Computed values

compound	space group	system	method	volume [Å³ per atom]	experimental value
Mo₂NbTaP₄	Pmm2	-	DFT-LDA	14.6	-
InPd₃	Pm3̄m	+1.6% uniaxial strain along [110]	r2SCAN meta-GGA	16.0	-
GaInW₂O₈	Imm2	-	HISS	11.1	-
Ti3S2Se4	P-3m1	-	r2SCAN+rVV10	21.1	-
Mo₃TaTi₂	Cmmm	+2% uniaxial strain along [100]	r2SCAN meta-GGA	16.1	-
PbCdSnSe3	P3m1	-	r2SCAN meta-GGA	26.5	-
PtZr₆Sb₂	P6̄2m	-	HSE06 hybrid DFT	21.8	-
Zr2Zn	P63/mmc	-	r2SCAN meta-GGA	20.0	-
AuMo₂C	R3m	-	rev-vdW-DF2	13.8	-
MgCd₄S₄Se	R3m	-	PBEsol+D3	24.2	-
NbTaSnO₆	Cm	+0.5% biaxial strain in the (001) plane	GGA-PBEsol	14.5	-
BiBa₂SbO₆	R3̄	-	SCAN+rVV10	15.6	volume = 15.66 Å³/atom (diffraction)